DFT results

Compound  Symmetry  Theory  Calculated band gap E$_g$ [eV]  measured
Ge3As6S  Cm  r²SCAN+rVV10  1.35  -
ZrOSe  No. 129  HSE06  1.32  -
Sb$_2$O$_3$F$_4$  No. 15  r2SCAN  2.70  -
SrGa2Sn3  Pmn21  r2SCAN  0.15  -
RbNbO$_3$  No. 9  HSE06  4.70  -
Ba$_3$La$_2$Sb$_4$  No. 14  r²SCAN+rVV10  0.58  -
MgGeO$_3$  No. 9  r2SCAN  3.76  MgGeO3 (Pbca): optical gap = 5.68 eV (polycrystal, 295 K, diffuse reflectance)
BePN$_2$  No. 12  HSE06  4.27  -
K7Na7Ta2Nb12O28  P-3  HSE06  2.18  -
Ta$_5$N$_3$  No. 15  r2SCAN  0.00  -
VSiF7  C2/c  r²SCAN+U  1.54  -
Cu$_4$MgO$_3$  No. 2  r2SCAN  0.90  -
AuInMoS4  P2  r²SCAN+rVV10  0.00  -
NaBa$_2$B$_{17}$C  No. 8  HSE06  0.80  -
Li$_3$NbO$_3$  No. 31  r2SCAN  1.70  -
Co$_3$C$_2$  No. 127  r2SCAN  0.00  -
(H$_3$O)Fe$_2$O(AsF$_5$)(AsF$_6$)$_3$F$_2$  No. 12  HSE06+D3  4.56  -
SiO2  Fd-3m  HSE06  7.17  SiO2 (phase not stated): band gap = 9.0 eV (300 K)
Ti$_2$V$_9$O$_{12}$  No. 5  r²SCAN+U  1.22  -
LiFe$_3$Co$_3$P$_4$  No. 187  r2SCAN  0.00  -
Y$_2$Re$_2$O$_7$  No. 227  HSE06  2.39  -
TaCrC  P4/mmm  r2SCAN  0.00  -
FePdAl$_2$  No. 225  r2SCAN  0.00  -
Na$_3$Si$_3$N$_5$  No. 8  HSE06  3.68  -
LiPaUO$_6$  No. 12  DD-r²SCANH with spin-orbit coupling  3.32  -
WRe$_4$OsC$_3$  No. 36  HSE06  0.00  -
Hf2Te5  P-3m1  r2SCAN  0.00  -
ZrO$_2$  No. 15  HSE06  5.77  ZrO2 (P21/c): band gap = 5.5 eV
SrGaO  No. 11  r2SCAN  0.00  -
Sc$_2$Be$_3$SiC$_4$  No. 164  HSE06  0.42  -
Mg$_3$MoN$_4$  No. 1  r2SCAN  1.71  -
Al$_2$Sn$_2$O$_5$  No. 2  r²SCAN+rVV10  0.35  -